Computed values

r²SCAN run on Cu₅PbO₆ [Imma] finished: V/N = 11.6 A^3/atom
r²SCAN+U run on CrCoLiO₃ [C2/m] finished: V/N = 9.0 A^3/atom
optB86b-vdW run on K2MgSbI [Pmmn] finished: V/N = 35.0 A^3/atom
r²SCAN+rVV10 run on C3N3Cl3 [C2/c] finished: V/N = 16.9 A^3/atom; vs experiment: C3N3Cl3 (Pmmn): volume 21.63 Å³/atom (diffraction)